Relaxed structures from a DFT study of C on La's site in La2O3 (Ia-3)

They can include metastable forms and reference structures, such as a clean host or a free molecule. Learned potentials proposed many of the starting structures, and made any amorphous part.

A periodic cell (CLa31O48, charge +1), relaxed in r2SCAN with forces of up to 0.44 eV/Å left:
80
Lattice="0 0 -11.3787 0 11.3787 0 11.3787 0 0" pbc="T T T"
La -0.001 5.662 -11.374
La 8.51 8.22 -11.354
La 2.863 3.188 -11.286
O 1.44 10.837 -10.432
O 4.101 1.446 -10.22
O 7.251 4.201 -10.238
O 1.577 7.276 -10.215
O 9.576 9.732 -9.983
O 1.198 4.154 -9.891
O 6.81 7.234 -9.918
O 4.413 9.724 -9.901
O 7.095 1.089 -9.82
O 4.197 4.503 -9.817
O 9.961 1.877 -9.722
O 9.961 6.804 -9.744
La 5.724 2.818 -8.892
La 11.269 8.545 -8.918
La 8.903 0.047 -8.577
La 3.2 0.062 -8.511
La 8.211 5.638 -8.538
La 2.502 5.729 -8.521
La 11.351 2.849 -8.208
La 5.709 8.518 -8.195
O 1.474 1.112 -7.277
O 4.231 6.847 -7.261
O 7.169 10.215 -7.284
O 4.494 1.559 -7.208
O 6.85 4.07 -7.154
O 9.915 4.544 -7.227
O 1.143 7.312 -7.167
O 10.318 9.809 -7.127
O 7.294 7.135 -6.852
O 1.62 4.272 -6.823
O 4.082 9.924 -6.848
O 9.853 1.463 -6.732
La 11.37 0.01 -5.668
La 2.852 2.54 -5.713
La 8.551 3.163 -5.665
La 5.705 5.671 -5.687
La 11.375 5.714 -5.7
La 2.85 8.193 -5.68
La 8.561 8.875 -5.725
La 5.738 11.373 -5.734
O 7.253 1.456 -4.545
O 4.11 4.204 -4.53
O 9.833 7.205 -4.478
O 1.634 9.896 -4.404
O 6.838 9.748 -4.281
O 10.246 4.13 -4.203
O 4.504 7.225 -4.23
O 4.25 1.15 -4.148
O 1.255 1.583 -4.15
O 7.169 4.533 -4.085
O 1.44 6.862 -4.054
O 9.93 10.187 -4.105
La 5.713 2.834 -3.173
La 11.316 8.524 -3.166
La 2.639 0.002 -2.989
La 3.151 5.615 -2.857
La 8.87 5.706 -2.826
La 8.198 11.372 -2.848
La 5.716 8.494 -2.571
La 11.284 2.846 -2.547
O 9.714 1.41 -1.868
O 7.144 6.827 -1.608
O 4.166 10.138 -1.619
O 6.735 1.507 -1.474
O 1.481 4.399 -1.533
O 4.492 4.05 -1.449
O 10.277 7.319 -1.43
O 4.098 7.095 -1.179
O 7.237 9.874 -1.172
O 1.105 10.148 -1.164
O 9.802 4.295 -1.138
O 1.496 0.948 -0.778
C 1.303 11.137 -0.307
La 8.563 2.475 -0.03
La 5.725 5.637 -0.023
La 2.989 8.726 -0.022
La 5.705 11.355 -0.009

A periodic cell (CLa31O48, charge -1), relaxed in r2SCAN with forces of up to 0.33 eV/Å left:
80
Lattice="0 0 -11.3787 0 11.3787 0 11.3787 0 0" pbc="T T T"
La 8.56 8.259 -11.369
La 3.114 8.702 -11.354
C 0.478 9.773 -11.293
O 1.253 10.26 -10.322
O 4.105 1.467 -10.211
O 7.29 4.199 -10.242
O 1.667 7.225 -10.196
O 1.188 4.153 -9.896
O 6.811 7.233 -9.938
O 4.516 9.787 -9.888
O 7.087 1.141 -9.813
O 4.276 4.569 -9.783
O 9.948 6.791 -9.773
O 9.973 1.839 -9.709
O 9.165 9.613 -9.666
La 5.707 2.848 -8.888
La 11.202 8.569 -8.905
La 3.185 0.062 -8.558
La 8.216 5.652 -8.559
La 8.821 0.097 -8.486
La 2.531 5.733 -8.534
La 11.361 2.864 -8.222
La 5.773 8.553 -8.206
O 1.472 1.111 -7.334
O 4.259 6.896 -7.277
O 4.481 1.547 -7.216
O 6.857 4.092 -7.152
O 9.917 4.563 -7.245
O 1.148 7.333 -7.176
O 7.13 10.264 -7.193
O 10.315 9.83 -7.076
O 7.317 7.159 -6.864
O 4.058 9.947 -6.893
O 1.623 4.266 -6.833
O 9.864 1.502 -6.701
La 2.836 2.526 -5.716
La 0.014 5.714 -5.71
La 5.712 5.7 -5.708
La 2.839 8.239 -5.696
La 8.568 8.899 -5.701
La 5.666 11.371 -5.688
La 0.025 0.017 -5.647
La 8.572 3.188 -5.646
O 7.23 1.476 -4.572
O 4.118 4.226 -4.573
O 9.825 7.195 -4.516
O 1.605 9.902 -4.385
O 1.201 1.608 -4.277
O 4.534 7.283 -4.259
O 6.848 9.782 -4.264
O 10.268 4.163 -4.223
O 4.214 1.161 -4.11
O 7.161 4.552 -4.095
O 1.468 6.878 -4.113
O 9.927 10.194 -4.087
La 5.688 2.848 -3.185
La 11.338 8.514 -3.182
La 8.224 0.045 -2.867
La 3.186 5.673 -2.88
La 2.569 0.086 -2.799
La 8.911 5.69 -2.821
La 5.757 8.522 -2.568
La 0.053 2.845 -2.5
O 9.748 1.434 -1.89
O 1.502 4.655 -1.557
O 7.182 6.855 -1.62
O 4.229 10.136 -1.583
O 6.762 1.56 -1.481
O 4.554 4.121 -1.496
O 10.25 7.272 -1.499
O 1.869 1.689 -1.407
O 4.184 7.108 -1.211
O 7.287 9.925 -1.186
O 9.841 4.292 -1.11
O 1.067 9.784 -1.093
La 5.727 0.022 -0.017
La 8.617 2.486 -0.036
La 2.857 3.211 -0.011
La 5.773 5.636 -0.04
La 0.038 5.723 0

A periodic cell (CLa31O48, charge -3), relaxed in r2SCAN with forces of up to 0.55 eV/Å left:
80
Lattice="0 0 -11.3787 0 11.3787 0 11.3787 0 0" pbc="T T T"
La 8.513 8.216 -11.37
C 2.08 0.673 -11.273
La 2.82 3.272 -11.255
La 2.762 8.93 -11.323
O 4.276 1.601 -10.347
O 7.244 4.218 -10.254
O 1.543 7.09 -10.265
O 9.5 9.714 -9.963
O 1.128 4.174 -9.882
O 6.809 7.25 -9.923
O 4.608 9.833 -9.948
O 7.124 1.108 -9.839
O 4.202 4.564 -9.752
O 9.863 6.722 -9.845
O 9.94 1.87 -9.748
O 1.645 9.803 -9.328
La 5.721 2.814 -8.901
La 3.046 0.1 -8.773
La 11.278 8.518 -8.843
La 8.874 0.033 -8.59
La 8.178 5.657 -8.558
La 2.46 5.725 -8.526
La 11.356 2.818 -8.239
La 5.677 8.59 -8.231
O 9.887 4.532 -7.251
O 4.206 6.863 -7.303
O 7.138 10.252 -7.28
O 1.443 1.169 -7.242
O 4.498 1.632 -7.187
O 6.839 4.091 -7.153
O 1.087 7.216 -7.137
O 10.218 9.802 -7.086
O 7.244 7.144 -6.864
O 4.112 9.903 -6.851
O 9.804 1.472 -6.757
O 1.592 4.226 -6.822
La 2.813 8.223 -5.769
La 2.817 2.472 -5.685
La 8.516 3.158 -5.68
La 5.652 5.681 -5.72
La 11.359 5.653 -5.689
La 8.507 8.871 -5.714
La 5.625 11.375 -5.747
La 11.368 11.371 -5.686
O 7.206 1.471 -4.581
O 9.726 7.104 -4.567
O 1.585 9.899 -4.592
O 4.063 4.228 -4.533
O 4.49 7.263 -4.272
O 6.807 9.769 -4.291
O 10.216 4.066 -4.203
O 4.185 1.116 -4.104
O 1.177 1.54 -4.146
O 7.112 4.532 -4.116
O 1.435 6.808 -4.135
O 9.884 10.204 -4.123
La 5.635 2.828 -3.191
La 11.344 8.5 -3.2
La 8.18 0.004 -2.884
La 3.147 5.717 -2.829
La 8.831 5.68 -2.846
La 2.517 11.196 -2.818
La 5.693 8.495 -2.554
La 11.324 2.823 -2.53
O 9.725 1.387 -1.872
O 1.399 9.421 -1.701
O 4.329 10.153 -1.721
O 1.46 4.491 -1.592
O 7.126 6.793 -1.598
O 6.764 1.565 -1.529
O 4.513 4.12 -1.473
O 10.178 7.266 -1.498
O 9.775 4.259 -1.178
O 4.102 7.143 -1.151
O 7.289 9.888 -1.212
O 1.699 1.28 -0.972
La 8.542 2.482 -0.053
La 5.671 11.373 -0.067
La 5.662 5.7 -0.009
La 11.353 5.706 -0.028

A periodic cell (CLa31O48, charge -3, atomic moments summing to 1.1 μB), relaxed in r2SCAN with forces of up to 0.82 eV/Å left:
80
Lattice="0 0 -11.3787 0 11.3787 0 11.3787 0 0" pbc="T T T"
La 5.671 5.698 -11.365
La 8.519 8.226 -11.362
La 2.759 8.934 -11.352
La 2.888 3.188 -11.298
O 1.558 7.087 -10.271
O 7.253 4.222 -10.233
O 4.232 1.6 -10.041
O 9.516 9.716 -9.966
O 7.1 1.115 -9.856
O 1.171 4.096 -9.9
O 6.82 7.253 -9.909
O 4.588 9.849 -9.938
O 4.218 4.541 -9.771
O 9.883 6.723 -9.832
O 9.938 1.87 -9.741
O 1.649 9.869 -9.396
La 11.308 8.536 -8.865
La 5.739 2.824 -8.831
La 3.128 0.021 -8.585
La 8.853 0.03 -8.609
La 2.473 5.701 -8.554
La 8.193 5.659 -8.552
La 11.336 2.832 -8.219
La 5.692 8.576 -8.235
O 1.445 1.171 -7.26
O 4.219 6.847 -7.311
O 7.133 10.25 -7.273
O 9.891 4.532 -7.246
O 1.104 7.219 -7.158
O 4.536 1.621 -7.083
O 6.862 4.116 -7.104
O 10.219 9.798 -7.097
O 7.253 7.155 -6.867
O 4.102 9.912 -6.86
O 9.779 1.473 -6.768
O 1.593 4.235 -6.835
La 2.814 8.183 -5.763
La 11.343 0.004 -5.691
La 2.81 2.499 -5.678
La 8.525 3.159 -5.652
La 5.667 5.7 -5.698
La 11.364 5.661 -5.696
La 8.513 8.877 -5.712
La 5.654 11.364 -5.701
O 1.565 9.877 -4.657
O 7.206 1.465 -4.558
O 9.726 7.106 -4.571
O 4.066 4.239 -4.524
O 4.493 7.267 -4.257
O 6.815 9.752 -4.267
O 1.159 1.558 -4.204
O 10.216 4.092 -4.21
O 4.187 1.122 -4.102
O 7.116 4.537 -4.094
O 1.444 6.804 -4.147
O 9.874 10.21 -4.114
La 5.631 2.834 -3.188
La 11.344 8.501 -3.212
La 2.513 11.208 -2.889
La 3.139 5.718 -2.815
La 8.844 5.681 -2.829
La 8.159 11.371 -2.845
La 11.318 2.81 -2.524
La 5.698 8.491 -2.522
O 9.658 1.424 -1.9
O 1.416 9.393 -1.74
O 4.297 10.116 -1.738
O 1.478 4.492 -1.586
O 7.139 6.791 -1.577
O 6.716 1.577 -1.505
O 10.191 7.266 -1.49
O 4.51 4.104 -1.449
O 9.781 4.263 -1.163
O 7.241 9.907 -1.162
O 1.425 1.344 -1.094
O 4.101 7.129 -1.131
C 2.321 0.677 -0.429
La 5.526 0.068 -0.073
La 8.526 2.481 -0.043
La 11.371 5.677 -0.021

A periodic cell (CLa31O48, charge -2, atomic moments summing to 0.5 μB), relaxed in r2SCAN with forces of up to 0.41 eV/Å left:
80
Lattice="0 0 -11.3787 0 11.3787 0 11.3787 0 0" pbc="T T T"
La 2.895 3.315 -11.301
La 2.761 8.901 -11.326
C 1.914 0.589 -11.22
O 4.169 1.566 -10.321
O 7.235 4.223 -10.255
O 1.55 7.066 -10.292
O 9.526 9.725 -9.98
O 1.173 4.123 -9.91
O 9.874 6.716 -9.857
O 6.823 7.261 -9.93
O 4.593 9.844 -9.939
O 7.104 1.134 -9.815
O 9.96 1.862 -9.756
O 4.207 4.563 -9.803
O 1.683 9.76 -9.294
La 5.698 2.826 -8.896
La 11.279 8.512 -8.844
La 3.092 0.022 -8.632
La 8.883 0.032 -8.595
La 8.183 5.66 -8.564
La 2.465 5.711 -8.542
La 11.355 2.832 -8.231
La 5.698 8.579 -8.238
O 9.888 4.532 -7.26
O 4.212 6.861 -7.318
O 7.147 10.248 -7.282
O 1.45 1.168 -7.243
O 4.505 1.626 -7.167
O 6.827 4.092 -7.162
O 1.098 7.202 -7.154
O 10.219 9.803 -7.09
O 7.25 7.145 -6.867
O 4.113 9.921 -6.863
O 9.804 1.476 -6.766
O 1.593 4.228 -6.832
La 2.815 8.203 -5.782
La 5.663 -0.001 -5.738
La 2.821 2.495 -5.687
La 8.51 3.164 -5.692
La 5.657 5.69 -5.721
La 11.356 5.666 -5.699
La 8.512 8.869 -5.713
La 11.347 11.376 -5.698
O 7.217 1.476 -4.572
O 9.735 7.114 -4.559
O 1.591 9.897 -4.625
O 4.071 4.231 -4.529
O 4.49 7.277 -4.265
O 6.807 9.768 -4.275
O 10.208 4.076 -4.22
O 4.196 1.124 -4.115
O 1.194 1.529 -4.126
O 7.113 4.536 -4.125
O 1.438 6.811 -4.139
O 9.89 10.2 -4.118
La 5.66 2.832 -3.193
La 11.357 8.505 -3.192
La 8.187 0.009 -2.877
La 3.146 5.726 -2.851
La 8.824 5.689 -2.854
La 2.521 11.19 -2.922
La 11.286 2.834 -2.555
La 5.662 8.538 -2.537
O 9.733 1.38 -1.854
O 1.401 9.493 -1.694
O 4.27 10.23 -1.65
O 1.483 4.432 -1.593
O 7.116 6.838 -1.63
O 6.765 1.571 -1.511
O 4.52 4.137 -1.475
O 10.194 7.262 -1.501
O 9.769 4.263 -1.189
O 4.091 7.16 -1.151
O 7.272 9.899 -1.205
O 1.583 1.181 -0.871
La 8.548 2.49 -0.05
La 5.694 5.727 -0.021
La 11.351 5.684 -0.029
La 8.528 8.224 0
La 5.696 11.376 -0.037

A periodic cell (CLa31O48, atomic moments summing to 0.4 μB), relaxed in r2SCAN with forces of up to 0.57 eV/Å left:
80
Lattice="0 0 -11.3787 0 11.3787 0 11.3787 0 0" pbc="T T T"
La 8.515 8.221 -11.36
La 2.874 3.192 -11.292
O 1.419 10.859 -10.42
O 4.11 1.45 -10.21
O 7.274 4.193 -10.223
O 1.603 7.292 -10.15
O 9.574 9.733 -9.978
O 1.21 4.168 -9.911
O 6.837 7.225 -9.908
O 4.433 9.737 -9.909
O 7.098 1.09 -9.816
O 4.213 4.501 -9.804
O 9.976 6.811 -9.756
O 9.969 1.847 -9.732
La 5.728 2.818 -8.887
La 11.275 8.543 -8.912
La 8.898 0.036 -8.574
La 3.204 0.049 -8.522
La 8.224 5.64 -8.539
La 2.507 5.727 -8.524
La 11.359 2.837 -8.233
La 5.714 8.517 -8.21
O 1.476 1.101 -7.282
O 9.911 4.514 -7.254
O 4.239 6.847 -7.263
O 7.169 10.212 -7.274
O 4.499 1.557 -7.201
O 1.13 7.302 -7.183
O 6.845 4.073 -7.149
O 10.312 9.8 -7.118
O 1.615 4.246 -6.851
O 4.091 9.918 -6.858
O 7.303 7.133 -6.845
O 9.852 1.455 -6.738
La 2.845 2.542 -5.707
La 8.544 3.153 -5.674
La 5.696 5.676 -5.677
La 11.374 5.699 -5.724
La 2.841 8.177 -5.698
La 8.573 8.863 -5.703
La 5.734 11.362 -5.728
La 11.372 11.373 -5.655
O 7.249 1.452 -4.55
O 4.1 4.211 -4.537
O 9.84 7.176 -4.492
O 1.644 9.886 -4.425
O 6.847 9.751 -4.274
O 1.248 1.57 -4.156
O 10.235 4.109 -4.221
O 1.45 6.805 -4.181
O 4.504 7.247 -4.223
O 4.243 1.147 -4.146
O 7.155 4.521 -4.092
O 9.939 10.19 -4.093
La 5.694 2.844 -3.168
La 11.376 8.462 -3.142
La 2.631 11.369 -2.985
La 3.12 5.689 -2.814
La 8.862 5.702 -2.839
La 8.206 11.372 -2.843
La 11.29 2.847 -2.553
La 5.722 8.493 -2.553
O 9.719 1.407 -1.857
O 1.498 4.349 -1.555
O 7.153 6.818 -1.611
O 4.174 10.161 -1.635
O 6.738 1.523 -1.472
O 10.187 7.314 -1.46
O 4.504 4.065 -1.442
O 9.823 4.303 -1.158
O 7.238 9.881 -1.169
O 1.054 10.228 -1.166
O 4.207 7.112 -1.131
O 1.54 0.998 -0.745
C 1.293 11.184 -0.295
La 0.059 5.729 -0.063
La 2.926 8.698 -0.082
La 8.576 2.482 -0.029
La 5.743 5.634 -0.02
La 5.693 11.348 -0.01

A periodic cell (CLa31O48, charge -5), relaxed in r2SCAN with forces of up to 0.56 eV/Å left:
80
Lattice="0 0 -11.3787 0 11.3787 0 11.3787 0 0" pbc="T T T"
La 8.511 8.225 -11.372
La 2.764 8.961 -11.375
La 2.884 3.124 -11.331
La 5.656 5.686 -11.341
O 1.56 7.095 -10.262
O 7.283 4.24 -10.212
O 9.523 9.72 -9.981
O 4.242 1.647 -9.867
O 1.106 4.104 -9.865
O 6.821 7.263 -9.893
O 4.565 9.834 -9.924
O 7.095 1.155 -9.84
O 9.948 1.837 -9.75
O 9.884 6.723 -9.812
O 4.259 4.584 -9.707
O 1.613 9.888 -9.417
La 11.302 8.534 -8.868
La 5.765 2.842 -8.793
La 3.116 0.029 -8.595
La 8.815 0.028 -8.629
La 2.474 5.684 -8.57
La 8.195 5.675 -8.534
La 11.316 2.828 -8.223
La 5.672 8.587 -8.245
O 1.423 1.173 -7.28
O 4.211 6.847 -7.303
O 7.121 10.24 -7.278
O 9.883 4.529 -7.226
O 1.091 7.206 -7.156
O 6.884 4.137 -7.06
O 10.189 9.783 -7.113
O 4.55 1.63 -7.037
O 7.239 7.158 -6.855
O 4.092 9.909 -6.852
O 9.735 1.464 -6.779
O 1.582 4.234 -6.838
La 2.797 8.184 -5.757
La 2.8 2.496 -5.686
La 11.364 5.638 -5.674
La 5.66 5.695 -5.676
La 8.506 8.87 -5.712
La 5.644 11.366 -5.692
La 11.329 11.364 -5.702
La 8.52 3.149 -5.608
O 1.472 9.812 -4.72
O 9.716 7.088 -4.565
O 7.189 1.464 -4.546
O 4.039 4.245 -4.521
O 1.098 1.578 -4.281
O 4.492 7.258 -4.261
O 6.818 9.741 -4.29
O 4.176 1.127 -4.162
O 10.22 4.073 -4.185
O 7.103 4.529 -4.064
O 1.435 6.805 -4.144
O 9.853 10.212 -4.12
La 11.334 8.509 -3.213
La 5.563 2.797 -3.147
La 8.859 5.638 -2.8
La 3.139 5.736 -2.79
La 2.525 11.261 -2.839
La 8.142 11.367 -2.824
La 0.017 2.738 -2.456
La 5.744 8.452 -2.53
O 9.673 1.382 -1.862
O 4.332 10.008 -1.813
O 1.381 9.381 -1.723
O 1.444 4.567 -1.618
O 6.728 1.585 -1.51
O 4.535 4.162 -1.462
O 7.159 6.735 -1.54
O 10.188 7.244 -1.483
O 1.646 1.454 -1.272
O 7.308 9.836 -1.239
O 9.784 4.237 -1.124
O 4.11 7.127 -1.108
C 2.811 0.854 -0.66
La 5.24 0.185 -0.161
La 8.499 2.453 -0.034
La 0 5.665 -0.014

A periodic cell (CLa31O48, charge -4, atomic moments summing to 0.6 μB), relaxed in r2SCAN with forces of up to 0.65 eV/Å left:
80
Lattice="0 0 -11.3787 0 11.3787 0 11.3787 0 0" pbc="T T T"
La 8.511 8.237 -11.368
La 2.77 8.947 -11.37
La 2.911 3.205 -11.347
La 5.673 5.706 -11.347
O 1.563 7.103 -10.258
O 7.258 4.227 -10.214
O 9.517 9.731 -9.972
O 7.049 1.138 -9.857
O 4.135 1.613 -9.908
O 1.124 4.104 -9.884
O 6.831 7.261 -9.896
O 4.58 9.845 -9.931
O 9.882 6.738 -9.812
O 9.923 1.851 -9.739
O 4.241 4.576 -9.738
O 1.618 9.918 -9.448
La 11.307 8.552 -8.872
La 5.719 2.826 -8.81
La 8.812 0.034 -8.619
La 2.464 5.688 -8.559
La 8.194 5.659 -8.539
La 3.122 11.374 -8.533
La 11.322 2.827 -8.225
La 5.683 8.572 -8.242
O 1.423 1.168 -7.256
O 4.21 6.841 -7.306
O 7.125 10.233 -7.278
O 9.884 4.522 -7.231
O 1.089 7.213 -7.16
O 6.863 4.11 -7.087
O 10.2 9.799 -7.108
O 4.541 1.615 -7.048
O 7.243 7.146 -6.86
O 9.743 1.469 -6.774
O 1.579 4.23 -6.835
O 4.106 9.893 -6.836
La 2.798 8.172 -5.756
La 11.316 0.003 -5.688
La 2.798 2.493 -5.672
La 11.357 5.643 -5.681
La 5.662 5.683 -5.691
La 8.516 8.863 -5.715
La 5.661 11.362 -5.685
La 8.518 3.152 -5.62
O 1.501 9.839 -4.699
O 9.718 7.086 -4.565
O 7.201 1.461 -4.536
O 4.043 4.239 -4.519
O 4.496 7.257 -4.266
O 6.836 9.741 -4.28
O 4.183 1.122 -4.152
O 1.123 1.564 -4.228
O 10.23 4.062 -4.184
O 1.437 6.801 -4.151
O 7.102 4.526 -4.073
O 9.859 10.204 -4.111
La 5.583 2.804 -3.163
La 11.332 8.496 -3.213
La 2.527 11.191 -2.892
La 8.856 5.644 -2.811
La 3.141 5.742 -2.804
La 8.15 11.363 -2.816
La 11.368 2.757 -2.458
La 5.744 8.461 -2.537
O 9.673 1.39 -1.856
O 4.334 10.049 -1.831
O 1.402 9.372 -1.734
O 1.459 4.558 -1.602
O 7.163 6.755 -1.551
O 6.718 1.583 -1.504
O 4.535 4.164 -1.462
O 10.183 7.255 -1.486
O 1.644 1.434 -1.179
O 7.256 9.88 -1.19
O 9.787 4.244 -1.131
O 4.117 7.137 -1.118
C 2.787 0.841 -0.71
La 5.318 0.16 -0.136
La 8.497 2.465 -0.033
La 11.371 5.683 -0.01

A periodic cell (CLa31O48, charge +1), relaxed in r2SCAN with forces of up to 0.47 eV/Å left:
80
Lattice="0 0 -11.3787 0 11.3787 0 11.3787 0 0" pbc="T T T"
La 5.705 5.682 -11.369
La 8.555 8.216 -11.362
O 7.295 4.249 -10.219
O 1.613 7.286 -10.192
O 9.925 9.954 -10.225
O 4.747 9.655 -10.129
O 10.165 1.642 -9.957
O 1.105 4.256 -9.97
O 6.899 7.234 -9.923
O 7.09 1.178 -9.81
O 4.205 4.351 -9.798
O 9.95 6.893 -9.789
O 1.887 1.297 -9.73
O 1.545 10.529 -9.246
C 1.699 0.366 -8.84
La 11.375 8.497 -8.8
La 5.804 2.901 -8.735
La 8.901 0.007 -8.553
La 2.54 5.705 -8.545
La 8.234 5.728 -8.535
La 0.003 2.915 -8.319
La 5.664 8.603 -8.193
O 1.553 0.708 -7.607
O 9.979 4.534 -7.31
O 4.24 6.79 -7.31
O 7.229 10.241 -7.312
O 6.943 4.134 -7.177
O 1.157 7.22 -7.151
O 10.222 9.776 -7.158
O 4.746 1.823 -7.018
O 9.917 1.472 -6.901
O 1.613 4.134 -6.935
O 7.293 7.157 -6.843
O 4.399 9.679 -6.498
La 5.713 0.012 -5.76
La 2.98 2.526 -5.731
La 8.588 3.162 -5.703
La 0.041 5.664 -5.679
La 5.72 5.694 -5.707
La 2.897 8.194 -5.687
La 8.53 8.846 -5.691
La 11.362 11.3 -5.66
O 7.371 1.48 -4.507
O 4.102 4.207 -4.549
O 9.843 7.149 -4.538
O 1.585 9.885 -4.51
O 1.181 1.572 -4.366
O 10.224 4.109 -4.249
O 4.571 7.208 -4.2
O 6.936 9.792 -4.188
O 4.263 1.177 -4.108
O 7.173 4.529 -4.13
O 1.476 6.817 -4.058
O 9.971 10.218 -4.111
La 5.722 2.838 -3.184
La 0.031 8.525 -3.149
La 2.568 0.007 -2.906
La 8.25 0.01 -2.88
La 3.21 5.67 -2.855
La 8.856 5.709 -2.871
La 0.021 2.869 -2.601
La 5.724 8.515 -2.569
O 9.99 1.193 -1.598
O 1.478 4.527 -1.552
O 7.148 6.85 -1.574
O 4.28 10.234 -1.631
O 6.88 1.57 -1.475
O 10.19 7.311 -1.475
O 4.516 4.066 -1.44
O 1.206 9.846 -1.371
O 1.637 1.516 -1.307
O 9.822 4.257 -1.203
O 4.099 7.16 -1.153
O 7.316 9.93 -1.143
La 5.828 11.248 -0.052
La 0.048 0.138 -0.049
La 8.524 2.571 -0.035
La 2.704 3.232 -0.034
La 11.374 5.776 -0.042
La 2.982 8.869 -0.008

A periodic cell (CLa31O48, charge -1), relaxed in r2SCAN with forces of up to 0.44 eV/Å left:
80
Lattice="0 0 -11.3787 0 11.3787 0 11.3787 0 0" pbc="T T T"
La 0.018 0.157 -11.356
La 8.525 8.229 -11.362
La 2.94 8.876 -11.367
La 5.672 5.73 -11.335
La 5.678 11.354 -11.324
O 4.353 1.672 -10.559
O 7.243 4.24 -10.24
O 1.573 7.26 -10.188
O 9.895 9.944 -10.202
O 4.724 9.53 -10.107
O 10.09 1.687 -9.945
O 1.108 4.172 -9.939
O 6.914 7.249 -9.892
O 7.168 1.131 -9.774
O 4.185 4.568 -9.784
O 9.941 6.862 -9.78
O 1.487 10.535 -9.27
C 1.383 0.406 -8.921
La 5.636 2.786 -8.896
La 11.344 8.482 -8.8
La 8.871 0.013 -8.541
La 2.498 5.692 -8.538
La 8.19 5.68 -8.54
La 11.374 2.855 -8.313
La 5.643 8.589 -8.17
O 1.47 0.692 -7.658
O 9.955 4.515 -7.303
O 4.193 6.806 -7.282
O 7.203 10.237 -7.296
O 6.911 4.132 -7.175
O 1.114 7.224 -7.138
O 10.208 9.753 -7.133
O 4.725 1.836 -6.961
O 9.893 1.448 -6.866
O 1.591 4.119 -6.899
O 7.269 7.141 -6.831
O 4.369 9.693 -6.492
La 5.691 0.018 -5.742
La 2.949 2.506 -5.705
La 8.534 3.155 -5.72
La 0.011 5.653 -5.677
La 5.683 5.656 -5.728
La 2.874 8.199 -5.669
La 8.507 8.839 -5.684
La 11.355 11.29 -5.647
O 7.335 1.474 -4.505
O 4.065 4.191 -4.541
O 9.811 7.141 -4.52
O 1.569 9.892 -4.481
O 1.15 1.558 -4.326
O 10.194 4.101 -4.24
O 4.554 7.212 -4.204
O 6.91 9.793 -4.202
O 4.229 1.165 -4.068
O 7.144 4.524 -4.12
O 1.444 6.833 -4.069
O 9.955 10.206 -4.106
La 5.703 2.827 -3.154
La 0.012 8.523 -3.131
La 8.834 5.7 -2.852
La 2.528 0.002 -2.844
La 3.187 5.684 -2.843
La 8.216 11.376 -2.835
La 0.004 2.865 -2.554
La 5.705 8.553 -2.54
O 9.959 1.183 -1.577
O 1.439 4.549 -1.616
O 7.139 6.859 -1.571
O 4.221 10.207 -1.63
O 6.883 1.564 -1.499
O 4.552 4.162 -1.481
O 10.193 7.289 -1.458
O 1.153 9.846 -1.359
O 1.577 1.5 -1.23
O 9.796 4.252 -1.188
O 4.057 7.186 -1.155
O 7.323 9.902 -1.181
La 8.474 2.55 -0.025
La 2.86 3.164 -0.003
La 0.001 5.719 -0.03

A periodic cell (CLa31O48, atomic moments summing to 0.3 μB), relaxed in r2SCAN with forces of up to 0.72 eV/Å left:
80
Lattice="0 0 -11.3787 0 11.3787 0 11.3787 0 0" pbc="T T T"
La 5.696 5.692 -11.365
La 8.552 8.226 -11.373
O 7.29 4.246 -10.226
O 1.615 7.289 -10.188
O 9.921 9.948 -10.218
O 4.755 9.623 -10.125
O 1.107 4.254 -9.957
O 10.163 1.643 -9.945
O 6.912 7.242 -9.918
O 7.132 1.161 -9.808
O 4.197 4.42 -9.798
O 9.956 6.884 -9.798
O 1.809 1.308 -9.709
O 1.513 10.533 -9.223
C 1.657 0.37 -8.82
La 5.759 2.871 -8.797
La 11.367 8.489 -8.797
La 8.901 0.009 -8.549
La 2.535 5.7 -8.541
La 8.232 5.72 -8.542
La 0.009 2.917 -8.318
La 5.668 8.599 -8.192
O 1.538 0.709 -7.584
O 9.977 4.537 -7.312
O 4.233 6.799 -7.302
O 7.229 10.237 -7.313
O 6.934 4.128 -7.195
O 1.155 7.227 -7.147
O 10.227 9.773 -7.15
O 4.746 1.826 -7.022
O 9.917 1.47 -6.889
O 1.612 4.131 -6.922
O 7.292 7.148 -6.841
O 4.394 9.687 -6.506
La 5.716 0.018 -5.762
La 2.984 2.522 -5.728
La 8.57 3.16 -5.71
La 0.039 5.67 -5.682
La 5.712 5.676 -5.714
La 2.895 8.205 -5.682
La 8.53 8.841 -5.695
La 11.371 11.301 -5.647
O 7.36 1.482 -4.519
O 4.101 4.197 -4.546
O 9.842 7.149 -4.534
O 1.601 9.902 -4.487
O 1.191 1.573 -4.36
O 10.214 4.115 -4.261
O 4.571 7.206 -4.219
O 6.936 9.796 -4.216
O 4.264 1.171 -4.111
O 7.162 4.519 -4.122
O 1.468 6.831 -4.066
O 9.982 10.206 -4.115
La 5.711 2.817 -3.142
La 0.04 8.528 -3.144
La 2.593 0.023 -2.862
La 8.258 0.008 -2.88
La 3.208 5.676 -2.852
La 8.855 5.705 -2.869
La 0.026 2.874 -2.6
La 5.739 8.518 -2.582
O 4.291 10.183 -1.656
O 9.995 1.19 -1.593
O 1.484 4.522 -1.575
O 7.158 6.843 -1.571
O 6.947 1.561 -1.497
O 4.532 4.14 -1.469
O 10.201 7.309 -1.477
O 1.209 9.855 -1.367
O 1.583 1.527 -1.31
O 9.828 4.261 -1.202
O 4.099 7.171 -1.156
O 7.331 9.916 -1.196
La 0.049 0.145 -0.042
La 8.528 2.565 -0.032
La 2.77 3.174 -0.028
La 0.02 5.764 -0.048
La 2.991 8.877 -0.012
La 5.8 11.278 -0.022
